DFT results

SevenNet-0 (machine-learned potential) run on NaLaZr₂O₆ [P4/mmm], P = 2 GPa finished: volume = 14.2 Å³/atom
BLYP run on LaBi₂Pb [P4/mmm] finished: volume = 35.0 Å³/atom
PET-OMat-S (machine-learned potential) run on TaSi5C6 [P3m1], +3% biaxial strain in the (0001) plane finished: volume = 11.7 Å³/atom
CHGNet 0.3.0+D3(BJ) (machine-learned potential) run on Pb₃Zr₂TiO₉ [Cm], +0.75% strain applied along the [001] axis finished: volume = 14.1 Å³/atom
PET-OMat-S (machine-learned potential) run on Ag₅CuSn₂ [P2₁/m], +1.2% strain applied along the [001] axis finished: volume = 18.7 Å³/atom
PBEsol run on KGeI₃ [R3m] finished: volume = 39.6 Å³/atom
PBE run on Ga₂Al₂As₃Bi [Pm], -1.5% equibiaxial strain in (001) finished: volume = 25.4 Å³/atom
WC run on MgCd₃Se₄ [Amm2] finished: volume = 28.0 Å³/atom
PBEsol run on CaGa₂PbO₆ [R3̄], P = 3 GPa finished: volume = 13.2 Å³/atom
PET-OMat-S (machine-learned potential) run on Ga3Al3N4P2 [Cm] finished: volume = 13.8 Å³/atom
r²SCAN run on zinc-blende ZnS [F-43m] finished: volume = 19.6 Å³/atom; vs lab value: volume 19.78 Å³/atom (diffraction)
PET-MAD-S 1.6 (machine-learned potential) run on YGa₂ [P6/mmm] finished: volume = 20.7 Å³/atom; vs lab value: volume 21.05 Å³/atom (diffraction)